IO6Pb2Rb (Fm-3m) by optB88-vdW (remark: doubtful: it includes the strain energy of another functional's geometry) → E_f -0.8 eV atom⁻¹
ordered GaP0.6As0.4 (R3m) by GFN1-xTB (tight binding) → incompressibility 64 GPa
rutile niobium(IV) oxide (P4_2/mnm) by PBEsol → atomic volume 12 Å^3/atom [lab value: NbO2 (I41/a): volume 11.71 Å³/atom (diffraction)]
GeZrTi2O8 (Cmm2) by SevenNet-0 (machine-learned potential) → atomic volume 11 Å^3/atom